Simulation summary

With DFT (LDA), we obtain for δ-TiCu an energy of formation of -0.05 eV/atom. Experiment gives TiCu (P4/nmm) a formation enthalpy of -22.25 kJ/mol, or -0.1153 eV/atom (calorimetry).

With revPBE, we obtain for TiSiC2 in P3m1 (remark: doubtful: it includes the strain energy of another functional's geometry) an energy of formation of -0.14 eV/atom.

With DFT-PBEsol, we obtain for VNbCN in P3m1 an energy of formation of -0.84 eV/atom.

Calculations on NiCuAl₂ in P4/mmm with DFT-PBEsol yield an energy of formation of -0.46 eV/atom.